Computed values

## BaSrHf2O6 [P4/mmm]
DFT-LDA results
volume: 14 Å³/atom

## V2NiGaN [P4/mmm]
BLYP results
volume: 12 Å³/atom

## ordered Mg0.75Cd0.25O [Cm], at p = 6 GPa
DFT (PBEsol) results
volume: 12 Å³/atom

## Si3GeSn2 [Imm2], -0.8% uniaxial strain along [001]
SCAN results
volume: 25 Å³/atom

## Fe2PdPt [P4mm]
DFT (PBE) results
volume: 14 Å³/atom

## B2 NiTi [Pm-3m]
DFT (PBEsol) results
volume: 13 Å³/atom
experiment: NiTi (P21/m): volume 13.70 Å³/atom (diffraction)

## Ni2Pd [Immm], under uniaxial strain of +0.75% in the [001] direction
DFT (PBE) results
volume: 13 Å³/atom

## BAl7N8 [P3m1]
DFT (PBE) results
volume: 10 Å³/atom

## NbO [Pm-3m], -1% biaxial strain in the (001) plane
DFT (PBE) results
volume: 13 Å³/atom
experiment: unstrained NbO (Pm-3m): volume 12.44 Å³/atom (diffraction)

## SiGe5N8 [Pm], +1% biaxial strain in the (001) plane
DFT-LDA results
volume: 12 Å³/atom

## willemite-II silicon nitride [I-43d]
PBE+D3 results
volume: 10 Å³/atom
experiment: Si3N4 (P63/m): volume 10.39 Å³/atom (200 K, diffraction)

## iron platinum [Imm2]
DFT (PBEsol) results
volume: 13 Å³/atom
experiment: FePt (P4/mmm): volume 13.80 Å³/atom (diffraction)

## CoVSi [F-43m], (001) in-plane biaxial strain of -2%
DFT (PBEsol) results
volume: 13 Å³/atom
experiment: unstrained CoVSi (Pnma): volume 12.23 Å³/atom (293 K, diffraction)

## α-sodium metaaluminate [R-3m], (0001) in-plane biaxial strain of -2.4%
DFT (PBE) results
volume: 9 Å³/atom

## beta-quartz silicon dioxide
DFT-LDA results
volume: 14 Å³/atom
experiment: volume 13.23 Å³/atom (diffraction)

## ordered Hf0.5Ti0.5Ge [Pmma], (001) in-plane biaxial strain of +0.75%
MACE-MPA-0 (machine-learned potential) results
volume: 18 Å³/atom

## indium niobate [Cmmm], (010) in-plane biaxial strain of +2.4%
DFT (PBEsol) results
volume: 13 Å³/atom
experiment: unstrained InNbO4 (P2/c): volume 11.96 Å³/atom (diffraction)

## YAlN2 [P-4m2], Pm order with 67% unlike pairs
PET-OMAD-S (machine-learned potential) results
volume: 14 Å³/atom

## half-Heusler MnNiSb [F-43m], under uniaxial strain of +1.2% in the [001] direction
DFT (PBEsol) results
volume: 16 Å³/atom
experiment: unstrained MnNiSb (F-43m): volume 17.16 Å³/atom (diffraction)

## CuAu3 [Pm-3m]
EAM (force field) results
volume: 16 Å³/atom
experiment: volume 17.07 Å³/atom (diffraction)

## Ni2Co2RuSi10 [R-3m], (0001) in-plane biaxial strain of -2%
DFT (PBE) results
volume: 13 Å³/atom

## ordered W0.5Mo0.5N [P3m1], (10-10) in-plane biaxial strain of -2%
revPBE results
volume: 12 Å³/atom

## Mn4Se3Te [Pmm2]
MACE-MPA-0 (machine-learned potential) results
volume: 21 Å³/atom

## 1T-SnSe2 [P-3m1]
PBE+D3(BJ) results
volume: 26 Å³/atom
experiment: volume 25.73 Å³/atom (diffraction)